First-principles data

| Formula | Space group | Case | Method | Result | experimental value |
|---|---|---|---|---|---|
| tetragonal InNiCu<sub>2</sub>Sn<sub>8</sub> | I4/mmm, tetragonal | - | r²SCAN | frequency of the lowest Γ-point optical mode (negative values denote imaginary frequencies) 46.95 1/cm | - |
| rhombohedral Zr<sub>2</sub>AlB<sub>6</sub> | R-3m, rhombohedral | - | BEEF-vdW | compression modulus 221 GPa | - |
| tetragonal Cu<sub>2</sub>CdI<sub>4</sub> | I-42m, tetragonal | - | r²SCAN | reciprocal of the direction-averaged inverse hole effective mass 0.714 m₀ | - |
| ilmenite-type calcium metastannate | - | (0001) in-plane biaxial strain of -2% | LDA | atomic volume 13 Å3/atom | unstrained CaSnO3 (R-3): volume 13.29 Å³/atom (diffraction) |
| Zr3AuZn2 | P4/mmm | - | SevenNet-l3i5 (machine-learned potential) | ω<sub>max</sub>(Γ) of the simulation cell 189.9 1/cm | - |
| tetragonal NaK<sub>2</sub>F<sub>3</sub> | I4/mmm, tetragonal | - | r²SCAN | atomic volume 17 Å3/atom | - |
| cubic PdV | Pm-3m, cubic | - | r²SCAN | theoretical density 8.719 g/cc; mean nearest-neighbour distance 2.690 angstrom; cell parameter a 3.106 angstrom; average of the 8 shortest interatomic distances from the Pd site 2.690 angstrom | - |
| tetragonal K<sub>2</sub>Ca<sub>2</sub>BiAs | P4mm, tetragonal | (001) in-plane biaxial strain of +1.5% | SevenNet-0 (machine-learned potential) | atomic volume 38 Å3/atom | - |
| BaLaCu4 | P6/mmm | - | HSE12s | atomic volume 24 Å3/atom | - |
| Hg4SSeTe2 | I-42m | uniaxial strain ∥ [110]: -2.4% | HSE06 | theoretical band-gap energy 0.0 eV | - |
| Mg2ZnY2Mn | I4mm | - | HSE06 | D(E) averaged from about 0.4 eV below to about 0.4 eV above E<sub>F</sub> 0.486 states/eV per atom; spin polarisation near the Fermi level -26.74 %; maximum site-projected spin moment 4.602 Bohr magnetons | - |
| tetragonal Pd<sub>8</sub>TeS | P-4, tetragonal | - | PBEsol | E<sub>form</sub> -0.2 eV/atom | - |